L12 Rh₃V by vdW-DF-C09 => mean density of states in a window of roughly ±0.2 eV centred on E_F 0.592 states/eV per atom, mean Fermi speed 4.854 10⁵ m/s
BaPtS6 [P-1] by r²SCAN => E_f -0.71 eV per atom
tetragonal In₄SbPBi₂ [I4̄] by MACE-MPA-0 (machine-learned potential) => E_f -0.06 eV per atom
orthorhombic BAl₃P₃Sb [Amm2] by SOGGA => bulk modulus K 89 GPa
monoclinic ZnCu₂SiS₂Te₂ [C2], -1.5% biaxial strain parallel to (001) by GGA-PBEsol => computed minimum vertical band gap 0.735 eV
monoclinic Ga₂Cu₂SO₃ [Cm] by r²SCAN => lowest optical phonon frequency at Γ (imaginary shown as negative) 70.60 cm⁻¹
cubic Sr₆Si₂N [Fm3̄m] by r²SCAN-L => mean density of states in a window of roughly ±0.2 eV centred on E_F 0.588 states/eV per atom
rhombohedral Pt₃MgO₈ [R3̄m] by HSE06+D3(BJ) => shear modulus (VRH average) 48.78 GPa, E_Hill 123.5 GPa, C11 343.6 GPa, C12 97.08 GPa, C13 28.85 GPa, C33 63.89 GPa
SrAg2SnSi [I4mm] by LDA => volume 21.4 Å³ per atom
rhombohedral BiTlAuAgCl₆ [R3] by r²SCAN => ⟨ε_∞⟩ 4.048, directionally averaged long-wavelength refractive index 2.012
rhombohedral SnSrO₃ [R3̄c] by r²SCAN => volume 13.3 Å³ per atom [experimental value: SnSrO3 (Pnma): volume = 13.13 Å³/atom (diffraction)]
hexagonal YFCl₂ [P6₃/mmc], using the YFBr₂ cell parameters by rVV10 (remark: without LO-TO splitting) => highest optical phonon frequency at Γ 354 cm⁻¹
InGa3Sb2As2 [R3m] by GGA-PBEsol => E_f -0.17 eV per atom
LaPdAu2 [R3m] by r²SCAN => ρ_calc 11.92 g/cm3, mean NN distance 2.819 Å, lattice parameter a 4.667 Å, c 14.16 Å, mean distance between the Au site and its first-shell neighbors 2.947 Å
hexagonal GaTi₄N₂S [P6̄m2] by HSE => E_f -1.48 eV per atom
orthorhombic AlZnCuTi [Pmmm] by r²SCAN => lowest optical phonon frequency at Γ (imaginary shown as negative) 138.6 cm⁻¹
orthorhombic AuNb [Pmma] by PBEsol+DMFT => highest long-lived on-site d-electron moment in the paramagnetic (PM) phase 0.138 μ_B, maximum equal-time d-shell moment 1.759 μ_B, quasiparticle mass renormalization 1.131
hexagonal La₂O₃, +0.8% biaxial strain parallel to (101̄0) by GGA-PBEsol => computed bandgap energy 3.77 eV [experimental value: unstrained La2O3 (P-3m1): band gap = 5.7 eV]
monoclinic PtSnWS₆ [Cm] by BEEF-vdW => E_f -0.38 eV per atom
tetragonal Al₂PdNi₃Mg₂ [I4mm] by WC => mean density of states in a window of roughly ±0.4 eV centred on E_F 0.464 states/eV per atom
Cs2FeGeTe4 [I-42m] by PET-OMat-S (machine-learned potential) => shear modulus (VRH average) 10.79 GPa, E_Hill 25.64 GPa, C11 24.85 GPa, C12 4.32 GPa, C13 3.57 GPa, C33 58.86 GPa
rhombohedral Al₅P₃NSb [R3m] by r²SCAN => ρ_calc 3.030 g/cm3, mean NN distance 2.266 Å, lattice parameter a 3.807 Å, c 47.64 Å, mean distance d_avg of the 4 nearest atoms from the N site 2.152 Å
hexagonal RhHfP [P6̄2m] by GGA-PBEsol (remark: doubtful) => ρ_ph(300 K) in the ab plane 137.8 uOhm cm, c-axis resistivity due to electron-phonon scattering at 300 K 119.8 uOhm cm, λ_ep 0.515, mean free path of electrons at 300 K 2.787 nm
monoclinic In₅Al₇Ru₄ [Cm] by PET-OMAD-S (machine-learned potential) => bulk modulus K 103 GPa